DFT results

PBEsol+DMFT predicts that W3VSe8 (No. 25) (-1.5% equibiaxial strain in (010), other strain components zero) has a theoretical E_gap of 0.00 eV. HSE06 hybrid DFT gives HgMgSi2As4 (No. 39) a theoretical E_gap of 0.76 eV. r2SCAN0 predicts that CdCu2SiS2Se2 (No. 42) has a theoretical E_gap of 2.84 eV. r2SCAN50 gives Mo2CaSrO8 (No. 82) a theoretical E_gap of 8.30 eV. HSE06 hybrid DFT gives MoPt2Te6 (C2/m) a theoretical E_gap of 0.00 eV. LAK gives SnFeSc3 (No. 221) a theoretical E_gap of 0.00 eV. HISS gives aluminium nitride (under +2.25% shear between [11-20] and [1-100]) a theoretical E_gap of 6.76 eV. In experiments on unstrained AlN (wurtzite, P63mc), the band gap is 6.23 eV. r2SCAN+D3(BJ) gives GaIr (No. 14) a theoretical E_gap of 0.00 eV. DFT-LDA predicts that NiFeB2 (No. 38) has a theoretical E_gap of 0.00 eV. r2SCAN meta-GGA gives Rh2CaBa3O8 (No. 164) a theoretical E_gap of 0.35 eV. TM predicts that PdCo7 (No. 187) (-0.5% equibiaxial strain in (10-10)) has a theoretical E_gap of 0.00 eV. HSE06 hybrid DFT gives Ag2NaRbSe2 (No. 12) a theoretical E_gap of 2.76 eV. DFT (PBEsol) predicts that TaLu2YO7 (No. 63) has a theoretical E_gap of 3.18 eV. DFT-LDA predicts that AuCoMn2Sb2 (No. 115) has a theoretical E_gap of 0.00 eV. DFT (PBEsol) predicts that WCo2Pt (I-4m2) (spins alternating (100) planes) has a theoretical E_gap of 0.00 eV. HSE06 hybrid DFT predicts that Cu5Zn4In (P4/mmm) (-1.6% uniaxial strain along [110]) has a theoretical E_gap of 0.00 eV. HSE06 hybrid DFT gives HfZr3Mo2Si4 (Amm2) (+2% biaxial strain in the (001) plane, other dimensions held) a theoretical E_gap of 0.00 eV. vdW-DF-C09 predicts that CoTiSr4O8 (No. 65) has a theoretical E_gap of 0.00 eV. HSE06 hybrid DFT predicts that Lu2Ba2O5 (No. 123) has a theoretical E_gap of 3.45 eV. r2SCAN50 gives ordered InP0.375Sb0.625 (No. 8) (Cm ordering, 54% unlike pairs) a theoretical E_gap of 2.38 eV. PBEsol0 gives niobium monophosphide (No. 109) a theoretical E_gap of 0.00 eV. Experimentally, it has a band gap of 0 eV (non-centrosymmetric tetragonal, metallic, no gap). PBEsol+DMFT gives Ni8PtFeMn2 (No. 8) (-0.8% equibiaxial strain in (100)) a theoretical E_gap of 0.00 eV. M06-SX predicts that ZnBeSe2 (No. 6) has a theoretical E_gap of 3.68 eV. DFT-LDA predicts that SnHgPb2S4 (No. 166) (remark: doubtful: the gap is so narrow that the bands may be crossed or inverted) has a theoretical E_gap of 0.13 eV. DFT-LDA predicts that LaAgPb (P63mc) has a theoretical E_gap of 0.00 eV. vdW-DF2 predicts that Pd7GeSi6 (No. 123) (in the Co7GeSi6 lattice) has a theoretical E_gap of 0.00 eV. DFT (PBEsol) gives lithium permanganate (No. 63) a theoretical E_gap of 1.40 eV. vdW-DF3-opt2 gives Nb2V9 (No. 12) (at 9 gigapascals) a theoretical E_gap of 0.00 eV. GAM predicts that ZrHfSr2P4 (No. 74) has a theoretical E_gap of 0.00 eV. HSE06 hybrid DFT predicts that Pd2FeMn (No. 139) (in the TiFePd2 lattice) has a theoretical E_gap of 0.00 eV. HSE06 hybrid DFT gives Al7P2As3Bi2 (R3m) (+1.6% biaxial strain in the (0001) plane, other dimensions held) a theoretical E_gap of 0.35 eV. HSE06 hybrid DFT predicts that TiMoSe4 (No. 12) (in the HfTiSe4 lattice) has a theoretical E_gap of 0.00 eV.